Computed values

compound  space group  case  expt.  method  shear modulus μ [GPa]  Young's modulus (Y) [GPa]
ErB3O6  P2_1, no. 4  -  -  PBE  63  159
Rb3K5Be8O12  Pm, no. 6  -  -  r²SCAN+rVV10  20  54
RbBe4Sb3  R-3m, no. 166  -  -  r²SCAN  25  63
beta′-molybdenum trioxide  -  -  -  r²SCAN+U  42.2  90.2
SrCuF4  I4/mcm  -  -  r²SCAN  28  74
Ta2CH2  P-3m1, no. 164  -  -  r²SCAN  100  262
Rb2PdBi2  Cmcm, no. 63  -  -  r²SCAN+rVV10  10  24
Ti2In3  P4/m, no. 83  -  -  r²SCAN  54  137
TiMn2  P63/mmc  no spin  TiMn2 (P63/mmc): Young's modulus 217 GPa (micro-indentation at room temperature)  r²SCAN  53  148
Ti2Cu2In  P4/mbm  -  -  r²SCAN  71  180
AgAu2I3  P-42_1m, no. 113  -  -  r²SCAN+rVV10  7  19
beta-SbO2  C2/c  no spin  -  r²SCAN  74.7  181
PbZr5Te3Se  P3m1, no. 156  -  -  r²SCAN  52  133
Cs2As3  Fmmm, no. 69  -  -  r²SCAN+rVV10  5  15
HfNiGe  P6_3mc, no. 186  -  -  r²SCAN  93  233
lithium tetrafluoroaluminate  P2_1/c, no. 14  -  -  r²SCAN  52.7  128
B2O3  Cm  -  B2O3 (amorphous): Young's modulus 17.5 GPa; B2O3 (amorphous, glass): shear modulus 6.7 GPa (ultrasonic)  r²SCAN+rVV10  43.1  104
Yb2InSi2  P4/mbm, no. 127  -  -  r²SCAN  49.4  119
NiFeO3(OH)  Pc, no. 7  -  -  r²SCAN+rVV10  101  259
NiCoSiO4  Imma, no. 74  -  -  r²SCAN+U  100  260
C14 CeOs2  P6_3/mmc, no. 194  -  -  PBE  27.3  79
barium titanate  I-43m, no. 217  -  BaTiO3 (P4mm): Young's modulus 118 GPa (ceramic); BaTiO3 (tetragonal, P4mm): shear modulus 67 GPa (polycrystal, 293 K, isotropic average from single-crystal data)  r²SCAN  64  162
Re2GaAlGe2  P4/nmm, no. 129  -  -  r²SCAN  156.7  375
beta-chromium phosphate  -  -  -  r²SCAN+U  88  217
Na2H(OH)  Pnma, no. 62  -  -  PBE  7.8  20
delafossite silver nickelate  R-3m, no. 166  -  -  PBE  34  94
half-Heusler TiNiSn  F-43m  -  shear modulus 67.5 GPa (half-Heusler, isotropic polycrystal, printed as c44, RUS), Young's modulus 171.6 GPa  r²SCAN  77  194
KNaZnO2  C2/c  -  -  r²SCAN  16.9  46
CoPtRh2O6  R3, no. 146  -  -  r²SCAN+U  93  246
MgZnGe  P4/nmm  -  -  PBE  12  34
LiNbB3H  Cm, no. 8  NSP calculation  -  r²SCAN  76  180
TlLaHf2S6  P21/m  -  -  r²SCAN+rVV10  33  82